Computed values

Formula & Symmetry & Case & Functional & Remark & Result & experiment \\
\hline
CuMo17N36 & R3m & - & HSE06 & - & calculated band-gap energy 0.00 eV & - \\
hexagonal SrNiO3 & P63/mmc & - & HSE06 & - & volume per atom 11.9 Å³/atom & - \\
Fe2Pd5 & C2/c & - & r2SCAN & - & average formation energy E$_f$ for a vacancy set 1.22 eV & - \\
AgSbTe2 & P4/mmm & (201) surface & RPBE & - & surface energy σ 0.06 J m-2 & - \\
NaMn$_6$P$_7$O$_{24}$ & #11 & neutral vacant oxygen site ($\mathrm{Va_{O}}$), O-rich & r²SCAN+U & - & formation energy 4.37 eV & - \\
PtIr$_2$ (0001) surface & #164 & - & the study of adsorption in BEEF-vdW (on RPBE's structures) & - & standard deviation of the oxygen adsorption energy over the BEEF-vdW ensemble 0.17 eV; σ(E$_{ads}$) of CO from the BEEF-vdW ensemble 0.12 eV; BEEF-vdW ensemble uncertainty in the adsorption energy difference between O and CO 0.21 eV & - \\
Al$_3$ScN$_4$ & #8 & interstitial phosphorus ($\mathrm{P_{i}}$) & the study of a defect (r²SCAN, against HSE06's band edges) & - & ΔE$_f$ of the defect at midgap under optimal growth conditions for its formation 4.76 eV; interstitial formation energy at mid-gap (elemental reference) 4.63 eV & - \\
SnGa$_4$Sb$_2$Se (102) surface & #121 & - & r2SCAN & - & surface energy σ 0.55 J m-2 & - \\
PtFe$_4$ & #87 & interstitial silicon ($\mathrm{Si_{i}}$) & r2SCAN & with the framework broken & Si binding energy (one added atom) -3.06 eV & - \\
Sm$_2$BaTe$_4$ & #62 & - & r²SCAN+rVV10 & - & formation energy from the elements -1.85 eV per atom & - \\
Ir$_8$FeNi$_7$La$_{16}$O$_{48}$ & #2 & - & r²SCAN+U & - & volume per atom 12.4 Å³/atom & - \\
Al$_{10}$Ba$_7$ (0001) surface & #166 & - & r2SCAN & - & WF 2.06 eV & - \\
CdCu$_2$GeTe$_2$Se$_2$ & #5 & - & HSE06 & - & calculated direct gap E$_g$^dir 0.81 eV; calculated SOC-corrected band gap 0.67 eV; crystallographic density D$_x$ 5.78 g/cc; signed distance to the hull of all other phases (positive above) 11 meV per atom & - \\
Zn$_3$P$_2$S$_8$ & #5 & - & r2SCAN & - & volume per atom 22.4 Å³/atom & Zn3P2S8 (P-4n2): volume 21.31 Å³/atom (diffraction) \\
GaSbB$_2$O$_6$ (111) surface & #5 & - & r2SCAN & - & surface energy σ 0.84 J m-2 & - \\
Ti$_3$Fe$_7$O$_{15}$ & #9 & - & HSE06 & - & calculated band-gap energy 1.19 eV & - \\
GaScZnO$_4$ & #160 & start: HSE06 & GW (G0W0 from HSE06) & - & calculated band-gap energy 5.20 eV & - \\
Mo$_3$K$_2$O$_{10}$ & #15 & - & derived from HSE06, and from the study of self-trapping (r²SCAN, with the carrier's self-interaction removed), with any spin-orbit correction & - & calculated energy gap, corrected for any spin-orbit coupling, minus the depth of the self-trapped electron state below the CBM 3.26 eV & - \\
NbMg$_2$N$_3$ & #14 & - & r2SCAN & - & crystallographic density D$_x$ 4.83 g/cc; signed distance to the hull of all other phases (positive above) 11 meV per atom; E$_{coh}$ 5.27 eV per atom & - \\
GeTe$_2$O$_6$ & #14 & - & r²SCAN+rVV10 & - & calculated band-gap energy 4.35 eV & - \\
Pt$_3$Pd$_2$La & #191 & - & revTPSS & - & formation energy from the elements -0.66 eV per atom & - \\
ZnCu$_2$Hf (110) surface & #225 & - & r2SCAN & - & WF 4.27 eV & - \\
Ba$_2$GeAs$_2$ & #14 & - & r2SCAN & - & electronic contribution to the dielectric constant from r2SCAN 9.98 & - \\
CuGd$_2$BaO$_5$ & #62 & - & HSE06 & - & calculated direct gap E$_g$^dir 3.74 eV & - \\
2H-MoS$_2$ (0001) surface & #194 & - & r²SCAN+rVV10 & - & depth of the conduction band minimum below the vacuum level in semilocal DFT 4.47 eV; ionization potential (semilocal DFT) 5.48 eV & MoS2 (2H monolayer, P63/mmc): ionisation energy 6.02 eV (monolayer, UPS); MoS2 (P63/mmc): electron affinity 4 eV \\
Zr6Co16Ge7 & Fm-3m & (311) surface & r2SCAN & - & surface energy σ 2.26 J m-2 & - \\
GaLa$_2$N$_3$ (100) surface & #15 & - & r²SCAN+rVV10 & - & surface energy σ 1.44 J m-2 & - \\
Zr2Ag3 & P4/nmm & face: (1 1 0), rich: Ag & r²SCAN+rVV10 & - & E$_{surf}$ of the energetically preferred (110) termination in the Ag-rich limit 1.43 J m-2 & - \\
NdU2Ni9 & R-3m & - & r2SCAN & - & G 60 GPa; Young's modulus 158 GPa & - \\
rutile SnO$_2$ & #136 & - & r²SCAN+rVV10 & - & volume per atom 12.0 Å³/atom & volume 11.97 Å³/atom (diffraction) \\
CrNbSi (20$\bar{2}$1) surface & #189 & - & r2SCAN & - & WF 4.29 eV & - \\
B1 GaN & - & - & derived from r²SCAN, and from the RPA on the lowest face (on RPBE's orbitals, with r²SCAN's relaxation) & - & RPA Griffith toughness 0.988 MPa √m & - \\